When NaScVO4 [Pmc21] is calculated with PBE+U, the net spin moment is 0.1 μB/atom.
We ran r2SCAN on NiFe [P4/nmm] (-2% biaxial strain in the (110) plane) and found that its net spin moment is 1.7 μB/atom. Experiment gives unstrained Fe0.5Ni0.5 (alloy, Fm-3m) a saturation moment per atom of 1.65 μB (magnetisation).
When BeFeNi2 [P4/mmm, No. 123] (biaxial ε_∥ = +1.5%, (001) plane) is calculated with optB88-vdW, the net spin moment is 0.8 μB/atom.
We ran r2SCAN+rVV10 on FePtNi2 [R-3m] and found that its net spin moment is 1.2 μB/atom.
When RhCo [P3m1, No. 156] is calculated with PBEsol, the net spin moment is 0.9 μB/atom.
We ran PBE on Fe2CoNi5 [Pmmm, No. 47] (biaxial ε_∥ = -0.8%, (100) plane) and found that its net spin moment is 1.3 μB/atom.
When VNiSi [F-43m] is calculated with rSCAN, the net spin moment is 0.3 μB/atom.
When dicobalt germanide (Co2Ge) [Pnma, No. 62] is calculated with LDA, the net spin moment is 0.5 μB/atom.
When Ba2ZrRuO6 [Fm-3m, No. 225] (biaxial ε_∥ = -2%, (001) plane) is calculated with PBEsol, the net spin moment is 0.2 μB/atom.
When V2TlO5 [Pmn21, No. 31] is calculated with PBE+U, the net spin moment is 0.1 μB/atom.
We ran PBE on Co2NiAg [R3m, No. 160] and found that its net spin moment is 1.0 μB/atom.
We ran PBEsol on L12 Pt3Mn and found that its net spin moment is 1.1 μB/atom. In the lab, it shows a saturation moment per atom of 1.01 μB.
When VCr2Sn [Fm-3m, No. 225] is calculated with r2SCAN (remark: doubtful), the net spin moment is 0.7 μB/atom.
We ran PBE on Ba2AsVO6 [P4/mmm] (on the lattice of Ba2SbVO6) and found that its net spin moment is 0.0 μB/atom.
When SrFeZrTiO6 [F-43m, No. 216] (in the SrCaZrTiO6 lattice) is calculated with PBE, the net spin moment is 0.4 μB/atom.
We ran LDA on Bi2RuAlO6 [Fm-3m, No. 225] (at a pressure of 8 GPa) (remark: doubtful) and found that its net spin moment is 0.0 μB/atom.
We ran rev-vdW-DF2+U on Sr4Fe4O11 [Cmmm, No. 65] and found that its net spin moment is 0.9 μB/atom.
When Co4GeAs [P-6m2, No. 187] is calculated with PBE, the net spin moment is 0.2 μB/atom.
We ran PBE on γ-iron(II) orthosilicate and found that its net spin moment is 1.1 μB/atom.
We ran SCAN on HfVO4 [Pc, No. 7] and found that its net spin moment is 0.2 μB/atom.
When Ni2H [R-3m, No. 166] (+1% uniaxial strain parallel to [0001]) is calculated with BLYP, the net spin moment is 0.1 μB/atom.
When MnCoTe2S2 [Pm, No. 6] (biaxial ε_∥ = +3.6%, (001) plane) is calculated with AM05, the net spin moment is 0.3 μB/atom.
We ran r2SCAN on Mn4B6O15 [P1, No. 1] and found that its net spin moment is 0.0 μB/atom.
When TaCo2 [Fd-3m] (+0.5% biaxial strain in the (111) plane) is calculated with LDA, the net spin moment is 0.2 μB/atom.
When In2Fe4O9 [Pbam, No. 55] is calculated with r2SCAN, the net spin moment is 0.0 μB/atom.
We ran PBE on ilmenite TiFeO3 (biaxial ε_∥ = +1.2%, (0001) plane) and found that its net spin moment is 0.8 μB/atom.
When TlCrV2O8 [P21/m, No. 11] is calculated with r2SCAN, the net spin moment is 0.1 μB/atom.
When MoAu7 [Fm-3m] is calculated with PBEsol, the net spin moment is 0.4 μB/atom.
When MgMnTe2 [P-4m2] (+2.4% uniaxial strain along [001]) is calculated with PBE, the net spin moment is 0.0 μB/atom.
We ran PBE on Fe6CoPt [P4/mmm, No. 123] (-2.4% uniaxial strain parallel to [110]) and found that its net spin moment is 2.3 μB/atom.
When SrPbRu2O6 [I-42m, No. 121] (biaxially strained by +1% in the (110) plane, cell otherwise fixed) is calculated with PBEsol, the net spin moment is 0.3 μB/atom.
When Ca2Co3Si4 [Ibam] is calculated with PBE, the net spin moment is 0.0 μB/atom.